Simulation summary

Task: estimate the DFT (r2SCAN) result for Mg5In2 (Ibam).
Answer: calculated bandgap 0.0 eV

Task: estimate the DFT (r2SCAN) result for an Y<sub>2</sub>Ni<sub>21</sub>B<sub>6</sub>(110) slab (Fm-3m).
Answer: surface energy per unit area 2.3 J m⁻²

Task: estimate the r2SCAN+rVV10 result for Th3P4-type Th<sub>3</sub>As<sub>4</sub>.
Answer: bulk elastic modulus 105 GPa

Task: estimate the DFT (r2SCAN) result for Cd<sub>4</sub>ZnTe<sub>5</sub> (R3m).
Answer: net magnetization 0.0 μB/atom

Task: estimate the DFT (r2SCAN) result for Hf<sub>3</sub>Mo<sub>2</sub>Ge<sub>3</sub> (P6<sub>3</sub>/mcm).
Answer: bulk elastic modulus 172 GPa

Q: What does DFT (r2SCAN) give for Cr3Si-type V<sub>3</sub>Ni?
A: The bulk elastic modulus is 203 GPa.

Q: What does DFT (LDA) give for Sn<sub>2</sub>Te<sub>2</sub>Se (R-3m)?
A: The bulk elastic modulus is 50 GPa.

Q: What does DFT (r2SCAN) give for the point defect Si<sub>i</sub> in TiPt<sub>6</sub>Ga (P4/mmm)?
A: The lattice volume expansion due to a single silicon interstitial is 24.6 Å^3 and the change in total magnetization of the cell upon insertion of one Si atom is 0.00 μB.

Task: estimate the DFT (r2SCAN) result for C<sub>4</sub>H<sub>4</sub>N<sub>8</sub> (P2<sub>1</sub>/c).
Answer: formation energy 0.3 eV per atom

Q: What does DFT (r2SCAN) give for an AuPN<sub>2</sub>(310) slab (I-42d)?
A: The workfunction is 5.3 eV.

Task: estimate the DFT (r2SCAN) result for a dilute Zr solute in Ti8CN7 (Fm-3m).
Answer: enthalpy of solution of Zr -1.80 eV, E<sub>sol</sub>(Zr) at the solubility limit 0.46 eV and lattice volume change per dissolved zirconium atom 5.8 Å^3

Q: What does DFT (r2SCAN) give for scheelite GdTaO<sub>4</sub> (remark: without LO-TO splitting)?
A: The highest Γ-point phonon frequency is 819 cm^-1.

Q: What does DD-r2SCANH with spin-orbit coupling give for Zn<sub>8</sub>Ta<sub>7</sub>SbO<sub>28</sub> (Cm)?
A: The calculated bandgap is 6.0 eV.

Task: estimate the HSEsol result for CaCd<sub>15</sub>Zn<sub>16</sub>Se<sub>32</sub> (I-4m2).
Answer: net magnetization 0.0 μB/atom

Task: estimate the r2SCAN+rVV10 result for CuZn<sub>2</sub>GaTe<sub>4</sub> (I-4).
Answer: elastic shear modulus 27 GPa and modulus of elasticity 69 GPa

Task: estimate the mBJ result for Sc4GeTe4 (C2/m).
Answer: calculated mBJ band gap 0.00 eV

Task: estimate the optB86b-vdW result for CaSn<sub>3</sub>Te<sub>4</sub> (Pm-3m).
Answer: average volume per atom 32 Å^3/atom

Task: estimate the DFT (r2SCAN) result for MoZn<sub>5</sub> (Cmmm).
Answer: average volume per atom 14 Å^3/atom

Task: estimate the DFT (r2SCAN) result for Sr<sub>2</sub>Rh<sub>3</sub>Ga<sub>9</sub> (C2/c).
Answer: net magnetization 0.0 μB/atom

Task: estimate the r2SCAN+rVV10 result for Mg<sub>3</sub>ZnTe<sub>4</sub> (P-4m2).
Answer: average volume per atom 32 Å^3/atom

Task: estimate the DFT (r2SCAN) result for a CsCl-type RhGa(210) slab.
Answer: workfunction 4.6 eV

Q: What does hybrid DFT (HSE06) give for HoSc(BO<sub>3</sub>)<sub>2</sub> (R-3)?
A: The mass density is 5.02 g/cm³ and the formation energy ΔE<sub>cp</sub> relative to the most competing phases is 16 meV/atom.

Task: estimate the DFT (r2SCAN) result for a Ba<sub>2</sub>SrO<sub>3</sub>(101) slab (Immm).
Answer: surface energy per unit area 0.6 J m⁻²

Q: What does optB86b-vdW give for BiTe (P-3m1)?
A: The net magnetization is 0.0 μB/atom.

Q: What does r2SCAN+rVV10 give for ZrCoGa<sub>5</sub> (P4/mmm)?
A: The bulk elastic modulus is 124 GPa.

Task: estimate the DFT (r2SCAN) result for CrFe<sub>2</sub>AlB<sub>4</sub> (Pmmm).
Answer: formation energy -0.3 eV per atom

Q: What does DFT (r2SCAN) give for the (10-12) surface of Mg3FeAl9Si5 (P-62m) (no spin)?
A: The surface energy per unit area is 1.0 J m⁻².

Q: What does DFT (r2SCAN) give for TiFe (Pm-3m)?
A: The formation energy is -0.2 eV per atom.
Experiment gives it a formation enthalpy of -45 kJ/mol (at 298 K, by solution calorimetry).

Q: What does DFT (r2SCAN) give for an ErPt<sub>2</sub>Si<sub>2</sub>(103) slab (P4/nmm)?
A: The workfunction is 4.4 eV.

Task: estimate the r2SCAN+rVV10 result for half-Heusler LuPdBi (F-43m).
Answer: formation energy -1.0 eV per atom

Task: estimate the hybrid DFT (HSE06) result for Ga3AlO6 (R-3).
Answer: calculated bandgap 5.3 eV
Experiment gives Al0.5Ga1.5O3 (alloy, monoclinic beta, C2/m) a band gap of 5.15 eV (film, XPS energy loss onset).

Q: What does DFT (r2SCAN) give for HfVP (Pnma)?
A: The mass density is 9.71 g/cm³, the formation energy ΔE<sub>cp</sub> relative to the most competing phases is -146 meV/atom, the cohesion energy is 5.98 eV per atom and the Fermi-level density of states is 0.42 per eV per atom.